We ran DFT-r2SCAN on Mn2Pd4InSn [R-3m] and found that its bulk elastic modulus is 139 GPa. We ran r²SCAN+rVV10 on Nb2C (niobium subcarbide) [P-3m1] and found that its bulk elastic modulus is 235 GPa. When Zr2CoGe2 [C2/m] is calculated with DFT-r2SCAN, the D_calc is 7.60 g/cm^3, the formation energy ΔEcp relative to the most competing phases is 3 meV per atom, the crystal binding energy relative to isolated atoms is 5.52 eV per atom and the Fermi-level density of states is 0.36 per eV per atom. We ran DFT-r2SCAN on Mg16Cr7PN24 [Pm] and found that its volume per atom is 11.6 A^3/atom. We ran an optimally tuned hybrid (PBE-based) on ordered AgGa0.5Al0.5O2 [P-3m1] and found that its tuned percentage of short-range HF exchange is 32.5 % and its second central moment of the Wannier function used in the tuning procedure is 0.92 Å². We ran r²SCAN+rVV10 on the (100) ZnAl2GeN4 surface [Pmn21] and found that its specific surface energy is 2.43 J/m². We ran r²SCAN+rVV10 on the (210) CuAu-ordered Ga0.5Al0.5As surface and found that its specific surface energy is 1.18 J/m². Measurements on SrNiSn3 (I4mm) find a volume of 24.44 Å³/atom (diffraction). We ran DFT-r2SCAN on SrNiSn3 [I4mm] and found that its volume per atom is 24.5 A^3/atom. We ran DFT-r2SCAN on a neutral Sb monovacancy in Sr3Pd2Sb3 [Cmcm] and found that its total magnetic moment difference (cell with one vacancy minus perfect cell) is 0.00 μB. We ran DFT-HSE06 on chalcopyrite MgSnP2 and found that its total magnetic moment per atom is 0.00 Bohr magnetons per atom. When HfPtGe [Pnma] is calculated with DFT-PBEsol, the total magnetic moment per atom is 0.00 Bohr magnetons per atom. We ran evGW0 on ordered Hf0.5Zr0.5O2 [Cmmm] and found that its theoretical electronic band gap is 6.11 eV. We ran DFT-PBEsol on NbPtGe [Pnma] and found that its D_calc is 12.68 g/cm^3, its formation energy ΔEcp relative to the most competing phases is -5 meV per atom and its Fermi-level density of states is 0.61 per eV per atom. When Cu3Te2Se [Imm2] is calculated with r²SCAN+rVV10, the theoretical electronic band gap is 0.00 eV. We ran DFT-r2SCAN on Ru3AuAl4 [P4/mmm] and found that its E_f is -0.69 eV per atom. When LiInS2 (lithium indium sulfide) [R-3m] is calculated with G0W0@r²SCAN (with r²SCAN's spin-orbit coupling added), the theoretical smallest direct gap from G0W0 with spin-orbit coupling is 3.24 eV and the smallest vertical gap minus band gap by single-shot GW including spin-orbit effects is 0.20 eV. When Rb2SnO2S [Cmcm] is calculated with r²SCAN+rVV10, the volume per atom is 22.0 A^3/atom. We ran DFT-r2SCAN on NiIr3Si2 [P-4m2] and found that its charge-current spin polarization Pj (majority spin positive) is 0.00 %, its minimum plasma energy ħω_p over all directions is 6.42 eV, its free-carrier plasma frequency along the direction where it is highest is 7.10 eV, its resistivity–mean free path product is 8.0 10⁻¹⁶ Ω m², its best-axis ρλ product is 7.5 10⁻¹⁶ Ω m² and its resistivity scaling figure of merit ρ0 × λ (worst axis) is 9.3 10⁻¹⁶ Ω m². We ran r²SCAN+U on Mn2VO5 [Pnma] and found that its maximum on-site magnetic moment is 4.17 μB, its saturation magnetic polarisation Js is 0.47 T and its min(E_non-FM) − EFM is -6 meV per magnetic atom. We ran DFT-HSE06 on K3SmCl6 [R3] (remark: 4f levels left out) and found that its theoretical electronic band gap is 6.80 eV. In the lab, Zn2SiO4 (willemite, R-3) shows a band gap of 5.4 eV and a density of 3.9 g/cm³. We ran DFT-HSE06 on Zn2SiO4 [I-42d] and found that its theoretical minimum direct energy gap is 4.76 eV, its D_calc is 4.63 g/cm^3 and its formation energy ΔEcp relative to the most competing phases is 26 meV per atom. When HgMoO4 [C2/c] is calculated with DFT-r2SCAN (remark: no self-trapped carrier was found), the EST (electron) is 0.00 eV and the electron self-trapping energy at a metal or metalloid site is 0.00 eV. When SrAg2In3 [C2/m] is calculated with DFT-r2SCAN, the D_calc is 7.15 g/cm^3, the formation energy ΔEcp relative to the most competing phases is 30 meV per atom, the crystal binding energy relative to isolated atoms is 2.77 eV per atom and the Fermi-level density of states is 0.33 per eV per atom. We ran DFT-r2SCAN on La3MgCu3 [Cmcm] and found that its volume per atom is 24.2 A^3/atom. When cubic perovskite BaNbO3 is calculated with RPA on RPBE's orbitals, for r²SCAN's lowest face, the surface energy γ (RPA) is 1.38 J/m². We ran DFT-r2SCAN on Cs6OCl4 [R-3c] and found that its elastic shear modulus is 7 GPa and its Young's modulus is 19 GPa. When the (20-1) surface of CaV2O6 (calcium metavanadate) [C2/m] is calculated with DFT-r2SCAN, the E_ads (H2O, metal/metalloid ion site) is -0.98 eV, the E_ads (NH3, metal/metalloid ion site) is -0.99 eV and the E_ads(H2O) − E_ads(NH3) on a metal or metalloid ion is 0.01 eV. We ran DFT-r2SCAN on Ta24NbW7 [Fmmm] and found that its D_calc is 16.96 g/cm^3, its formation energy ΔEcp relative to the most competing phases is 1 meV per atom, its crystal binding energy relative to isolated atoms is 7.97 eV per atom and its Fermi-level density of states is 0.89 per eV per atom. We ran r²SCAN+rVV10 on NbRhTe5 [Cmcm] and found that its elastic shear modulus is 19 GPa and its Young's modulus is 49 GPa. We ran r²SCAN+rVV10 on Sr4CaO5 [R-3m] and found that its bulk elastic modulus is 100 GPa. When the (001) surface of Ca4AuZn3 [Pmm2] is calculated with RPBE, the ΔE_N (RPBE) is -0.73 eV. We ran DFT-r2SCAN on CeZr11O24 [P1] and found that its volume per atom is 12.0 A^3/atom.